GGA-PBEsol gives CuHg<sub>3</sub>S<sub>4</sub> [Pmm2] (+2% biaxial strain parallel to (010)) a cell parameter a of 4.057 Å, a lattice parameter b of 7.910 Å, a length of lattice vector c of 5.807 Å, a ρ of 7.071 g cm⁻³, an average nearest-neighbor distance ⟨d<sub>NN</sub>⟩ of 2.408 Å and a shortest S nearest-neighbour distance of 2.267 Å. WC gives MgZnSeTe [Pmm2] (+1% biaxial strain parallel to (001)) (remark: without LO-TO splitting) a maximum zone-center phonon frequency (no LO-TO splitting) of 275 cm-1. TPSS predicts that WO<sub>3</sub> [Cmcm] (+3.6% uniaxial strain parallel to [001]) (remark: doubtful) has a hole effective mass (harmonic mean over directions) of 1.729 m_0. GGA-PBE gives orthorhombic NiGe (+1% biaxial strain parallel to (010)) a cell parameter a of 5.445 Å, a lattice parameter b of 3.443 Å, a length of lattice vector c of 5.896 Å, a ρ of 7.892 g cm⁻³, an average nearest-neighbor distance ⟨d<sub>NN</sub>⟩ of 2.359 Å and a shortest Ni nearest-neighbour distance of 2.359 Å. When NiGe (Pnma) is measured, a = 5.381, b = 3.428, c = 5.811 Å (on the paper's own axes). HSE06@PBE gives HfZrSi<sub>2</sub>O<sub>8</sub> [I-4m2] a calculated electronic band gap of 6.83 eV. Stillinger-Weber (force field) predicts that a two-dimensional crystal of MoSe<sub>2</sub> (in-plane uniaxial ε = +1.2%, ⊥ shortest lattice translation) (remark: without LO-TO splitting) has a maximum zone-center phonon frequency (no LO-TO splitting) of 404 cm-1. MACE-MPA-0 (machine-learned potential) gives Th<sub>2</sub>PtAu<sub>3</sub> [P-6m2] a C44 of 12.13 GPa and a Poisson's ratio from the Hill-averaged bulk and shear moduli of 0.456. PET-OMat-S (machine-learned potential) predicts that BiTe<sub>3</sub> [R3m] has an average volume per atom of 33.2 Å3/atom. GGA-PBEsol gives SiTeO4 [Cmmm] (remark: without LO-TO splitting) a maximum zone-center phonon frequency (no LO-TO splitting) of 752 cm-1. HSE06 hybrid DFT predicts that a two-dimensional crystal of WTe<sub>2</sub> (remark: doubtful: this k-mesh is coarse for a metal) has a work function Φ of 4.57 eV. PBE+D3(BJ) predicts that CdCl<sub>2</sub> [R-3m] (+2% uniaxial strain parallel to [11-20]) has an ε<sub>s</sub> of 7.1. GGA-PBEsol gives RuCo<sub>4</sub>Si<sub>10</sub> [Immm] (remark: doubtful: it includes the strain energy of another functional's geometry) a formation energy of -0.52 eV atom⁻¹. HSE06 hybrid DFT gives CdZn2O3 [P3m1] a calculated direct gap E<sub>g</sub>,dir of 1.400 eV. GGA-PBE gives TaNbN2 [Cm] a formation energy of -1.17 eV atom⁻¹. GFN1-xTB (tight binding) predicts that Ga<sub>2</sub>Al<sub>2</sub>P<sub>3</sub>As [Pm] (+3.6% biaxial strain parallel to (100)) has a total energy per atom referenced to zero strain of 23.85 meV atom⁻¹ and an average in-plane stress (σ<sub>xx</sub> + σ<sub>yy</sub>)/2 (tensile > 0) of 4.558 GPa. GGA-PBE predicts that CoNiZnSn [P4mm] (+1.2% biaxial strain parallel to (001)) has a cell parameter a of 3.144 Å, a length of lattice vector c of 5.686 Å, a ρ of 8.915 g cm⁻³, an average nearest-neighbor distance ⟨d<sub>NN</sub>⟩ of 2.617 Å, a shortest Zn nearest-neighbour distance of 2.600 Å and a distance from Zn to its farthest first-shell neighbor of 3.144 Å. r2SCAN meta-GGA gives CuCo3 [P-6m2] (+3.38% shear strain between [1-100] and [0001]) a net spin moment of 1.34 μB/atom. GGA-PBE predicts that PbSiC2 [R3m] (-3% biaxial strain in the (0001) plane) has a relative change in the (0001) interplanar spacing of 1.026 %. DFT-LDA gives Ti<sub>2</sub>ZrVSi<sub>4</sub> [Pmmm] (fixed Ti<sub>2</sub>TaVSi<sub>4</sub> cell) a calculated electronic band gap of 0.00 eV. HSE06 hybrid DFT predicts that cinnabar-type HgSe [P3<sub>2</sub>21] has a calculated electronic band gap of 1.19 eV. In the lab, HgSe (F-43m) shows a band gap of 0.0 eV (zero-gap material). LAK predicts that Al2 Lu1 O6 Y1 [R3, no. 146] (remark: doubtful) has a hole effective mass (harmonic mean over directions) of 1.774 m_0. GGA-PBE predicts that ordered Ta<sub>0.5</sub>Nb<sub>0.5</sub>C [P-6m2] has an electronic DOS in a window of about ±0.2 eV centered on the Fermi energy of 0.449 states/eV per atom. GGA-PBEsol gives MoCr<sub>3</sub>O<sub>8</sub> [P2/m] (-0.8% uniaxial strain parallel to [001]) an average volume per atom of 9.8 Å3/atom. GGA-PBE predicts that W<sub>2</sub>Ru<sub>2</sub>GeSi<sub>7</sub> [Pm] has a formation energy of -0.26 eV atom⁻¹. GGA-PBE gives Ti<sub>2</sub>CdN<sub>2</sub> [P4mm] (under 10 GPa) a calculated electronic band gap of 0.00 eV. SevenNet-0 (machine-learned potential) gives rock-salt SrTe [Fm-3m] (+2.4% uniaxial strain along [001], other dimensions held) a total energy per atom referenced to zero strain of 3.582 meV atom⁻¹ and a uniaxial stress (+ tensile, − compressive) of 1.195 GPa. CHGNet 0.3.0+D3(BJ) (machine-learned potential) predicts that Sc2AlN3 [P-3m1] (-0.8% uniaxial strain along [0001]) has an average volume per atom of 10.1 Å3/atom. r2SCAN meta-GGA predicts that PtPdGeSi [Pm] has an electronic DOS in a window of about ±0.2 eV centered on the Fermi energy of 0.274 states/eV per atom. r2SCAN meta-GGA gives cubic ZnTe a hole effective mass (harmonic mean over directions) of 0.226 m_0 and a temperature of fusion (T<sub>fus</sub>) of 1417 K. In the lab, ZnTe (F-43m) shows a hole mass of 0.6 m_e (300 K) and a melting point of 1568 K (sphalerite). HSE06 hybrid DFT predicts that a two-dimensional crystal of NbS<sub>2</sub> (fixed MoS<sub>2</sub> cell) has a calculated electronic band gap of 0.00 eV. PET-OMAD-S+D3(BJ) (machine-learned potential) predicts that γ-GaSe [R3m] (+1.2% biaxial strain in the (0001) plane) has a lowest optical-branch frequency at the BZ center (negative for an imaginary mode) of 49.60 cm-1. GGA-PBEsol predicts that Cu<sub>2</sub>MnPbTe<sub>4</sub> [I-42m] (under 4 GPa) has a calculated electronic band gap of 0.00 eV.